Computed values

SnSiSSe₃ [P3m1, #156] was studied in r2SCAN+rVV10 (remark: doubtful: it includes the strain energy of another functional's geometry), where its heat of formation equals -0.39 eV per atom.
Within SCAN, ferroelectric LN (+1.5% (0001) biaxial strain, out-of-plane dimension fixed) is found to have a calculated direct band gap of 3.895 eV. Experimentally, unstrained LiNbO3 (R3c) has a smallest direct gap of 4.0 eV (single crystal, 298 K, direct transition).
Cd₅S₂SeTe₂ [R3m, #160] (under uniaxial strain of -0.75% in the [0001] direction) was studied in PET-MAD-S 1.6 (machine-learned potential), where its lowest zone-center optical phonon frequency (negative if imaginary) equals 22.33 cm-1.
SnHfSrBaO₆ [Pmmm, #47] (under uniaxial strain of +0.8% in the [010] direction) was studied in DFT-r2SCAN (remark: doubtful), where its orientationally averaged effective hole mass (harmonic average) equals 1.202 mₑ.
Within vdW-DF-cx, wurtzite gallium(III) nitride [P6₃mc, #186] is found to have a volume per atom of 11.7 A^3/atom. When it is measured, the volume is 11.52 Å³/atom (diffraction).
Within DFT-PBEsol, VWCr₂N₄ [P3m1, #156] is found to have a crystallographic density Dx of 9.520 g cm⁻³, a mean NN distance of 2.048 Å, a cell length a of 2.747 Å, a lattice constant c of 21.07 Å and an avg. NN distance at the V site (6 neighbors) of 2.065 Å.
A free-standing 2D crystal of WNCl was studied in DFT (LDA) (remark: doubtful), where its WF equals 5.51 eV.
Within PET-OMAD-S+D3(BJ) (machine-learned potential), TiZrHf₂O₈ [Amm2, #38] is found to have a volume per atom of 10.4 A^3/atom.
Mo₂WN₃ [C2/m, #12] (under uniaxial strain of -2.4% in the [001] direction) was studied in DFT-PBEsol, where its cell length a equals 14.82 Å, its cell parameter along the b axis equals 2.846 Å, its lattice constant c equals 5.540 Å, its crystallographic density Dx equals 11.88 g cm⁻³, its mean NN distance equals 2.142 Å and its shortest bond length from W to its first coordination sphere equals 2.134 Å.
SnZnPt₂ [F-43m, #216] was studied in DFT-PBE, where its electronic density of states near the Fermi level (within about 0.2 eV) equals 0.504 states/eV per atom and its Fermi velocity averaged over the Fermi surface equals 6.665 10⁵ m/s.
Mo₅W₃N₈ [P-3m1, #164] (-3% (0001) biaxial strain, out-of-plane dimension fixed) was studied in DFT-r2SCAN, where its mean NN distance equals 2.124 Å, its shortest bond length from W to its first coordination sphere equals 2.098 Å and its d_max from W to its first coordination shell equals 2.181 Å.
Sn₃SSe₂ [Cmmm, #65] (applied [100]–[001] shear of +2.4%) was studied in SevenNet-l3i5 (machine-learned potential), where its strain energy equals 0.591 meV per atom and its shearing stress (τ) equals 0.295 GPa.
Within DFT-HSE06, Cs2PdI6 [Fm-3m] (+2% uniaxial strain along [110], other dimensions held) is found to have a calculated direct band gap of 0.576 eV.
Within DFT-r2SCAN, SnSrSi₂ [P4/mmm, #123] (under an applied pressure of 0.5 GPa) is found to have a cell length a of 4.578 Å, a lattice constant c of 4.351 Å, a crystallographic density Dx of 4.780 g cm⁻³ and a mean NN distance of 3.158 Å.
Within PET-OMat-S (machine-learned potential), InAuNiZr₂ [Cmmm, #65] is found to have a volume per atom of 19.1 A^3/atom.
YSi₂TaO₈ [I-4m2, #119] (under uniaxial strain of +2% in the [100] direction) was studied in HSE06@PBE, where its calculated direct band gap equals 5.448 eV.